{"compound": "HgMg₃S₄", "space_group": "R3m", "method": "PET-MAD-S 1.6+D3(BJ) (machine-learned potential)", "lowest optical phonon at the zone centre (negative if imaginary) [cm⁻¹]": 31.51}
{"compound": "Bi₃Sb₂Te", "space_group": "P3̄m1", "method": "r2SCAN", "remark": "without LO-TO splitting", "highest zone-center phonon frequency [cm⁻¹]": 126}
{"compound": "LuScTa₂O₈", "space_group": "C2", "method": "LDA", "remark": "doubtful", "mean electron effective mass [electron masses]": 1.45}
{"compound": "B1 ZnO", "system": "[110]–[001] shear strain: +5.4%", "method": "HSE06", "computed smallest direct gap [eV]": 3.636, "experiment": "unstrained ZnO (wurtzite, P63mc): band gap 3.2 eV"}
{"compound": "ScTe", "space_group": "P6₃/mmc", "system": "+0.8% (0001) biaxial strain", "method": "r2SCAN", "volume [Å³ per atom]": 26, "experiment": "unstrained ScTe (P63/mmc): volume 24.71 Å³/atom (293 K, diffraction)"}
{"compound": "Ga₄BAs₅", "space_group": "I4̄", "method": "PBEsol", "transverse speed of sound in a polycrystal [km/s]": 3.115, "elastic Debye temperature [K]": 375.5}
{"compound": "Pb₄S₃Se", "space_group": "Pmmm", "method": "PET-OMat-S (machine-learned potential)", "bulk modulus [GPa]": 49}
{"compound": "ScSb₂Se₂S₂Br", "space_group": "C2/m", "method": "r2SCAN", "computed band gap [eV]": 1.5}
{"compound": "FeIr₂Al₃", "space_group": "P4/mmm", "method": "HISS", "density of states within about 0.2 eV of the Fermi level [states/eV per atom]": 0.154, "largest spin moment on one atom [μB]": 0.070}
{"compound": "Ta₂ZrSi₂C₅", "space_group": "P3m1", "system": "at the lattice parameters of Ta₂TiSi₂C₅", "method": "PBEsol", "remark": "without LO-TO splitting", "highest zone-center phonon frequency [cm⁻¹]": 809}
{"compound": "VAu₅", "space_group": "P2/m", "method": "SevenNet-l3i5 (machine-learned potential)", "shear modulus (Hill average) [GPa]": 17.47, "Young's modulus (Hill average) [GPa]": 50.12, "Poisson's ratio (Hill average)": 0.435, "longitudinal speed of sound in a polycrystal [km/s]": 3.041, "transverse speed of sound in a polycrystal [km/s]": 1.033, "elastic Debye temperature [K]": 134.7}
{"compound": "LaPdP", "space_group": "P6̄m2", "method": "TPSS", "computed band gap [eV]": 0.0}
{"compound": "CuCdAlS3", "space_group": "Cm", "method": "r2SCAN+D3(BJ)-ATM", "formation energy [eV per atom]": -0.9}
{"compound": "Rb₂PbCl₆", "space_group": "P3̄m1", "system": "at the lattice parameters of Cs₂PbCl₆", "method": "mBEEF", "computed smallest direct gap [eV]": 1.726}
{"compound": "Rb5TlC2O6F2", "space_group": "Pm", "method": "r2SCAN+D3(BJ)-ATM", "remark": "doubtful: it includes the strain energy of another functional's geometry", "formation energy [eV per atom]": -2.0}
{"compound": "Sc₂C", "space_group": "P3̄m1", "system": "+0.5% (0001) biaxial strain", "method": "HSE06", "remark": "without LO-TO splitting", "highest zone-center phonon frequency [cm⁻¹]": 464}
{"compound": "Mg2Zn3Te5", "space_group": "I-4m2", "system": "+1.5% uniaxial strain along [110]", "method": "LDA", "computed smallest direct gap [eV]": 1.458}
{"compound": "RbLaSe2", "space_group": "R-3m", "method": "GW (G0W0 from PBEsol)", "computed band gap [eV]": 3.4}
{"compound": "Ag₂In", "space_group": "Immm", "method": "PBEsol+D3(BJ)", "remark": "doubtful: it includes the strain energy of another functional's geometry", "formation energy [eV per atom]": 0.0}
{"compound": "C15 TiCo₂", "space_group": "Fd3̄m", "system": "[001]–[110] shear strain: +3.6%", "method": "HSE06", "remark": "without LO-TO splitting", "highest zone-center phonon frequency [cm⁻¹]": 391}
{"compound": "AgCu₂Al", "space_group": "P4/mmm", "method": "HSE06", "computed band gap [eV]": 0.0}
{"compound": "Ge₂STe", "space_group": "Pmn2₁", "method": "HSE06", "computed smallest direct gap [eV]": 1.159}
{"compound": "Ba₂YAlO₅", "space_group": "Imma", "method": "PBEsol", "volume [Å³ per atom]": 16}
{"compound": "BaTaBiO6", "space_group": "P312", "method": "MS-PBEl", "formation energy [eV per atom]": -2.1}
{"compound": "Zr₂CoNi", "space_group": "P2₁/m", "system": "at 4 gigapascals", "method": "WC", "density of states within about 0.2 eV of the Fermi level [states/eV per atom]": 0.818}
{"compound": "Zn₅S₂Se₃", "space_group": "Imm2", "system": "under uniaxial strain of +2.4% in the [010] direction", "method": "r2SCAN", "longest distance from S to its first shell of neighbours [Å]": 2.362, "mean transverse strain [%]": -0.707}
{"compound": "ZrAu₄", "space_group": "I4/m", "method": "HSE06", "density of states within about 0.2 eV of the Fermi level [states/eV per atom]": 0.266}
{"compound": "GaAl₂P₃", "space_group": "Imm2", "system": "at 4 gigapascals", "method": "PBEsol", "remark": "without LO-TO splitting", "highest zone-center phonon frequency [cm⁻¹]": 466}
{"compound": "YClBr2", "space_group": "C2/m", "system": "+1.5% biaxial strain in the (001) plane", "method": "r2SCAN+D3(BJ)", "volume [Å³ per atom]": 35}
{"compound": "ScRh₂Cu", "space_group": "P4/mmm", "method": "HSE06", "volume [Å³ per atom]": 14}
{"compound": "RbBiSeTe", "space_group": "R3m", "method": "PET-MAD-S 1.6 (machine-learned potential)", "formation energy [eV per atom]": -0.8}
{"compound": "CsBi2F7", "space_group": "Cmmm", "method": "optB88-vdW", "formation energy [eV per atom]": -2.7}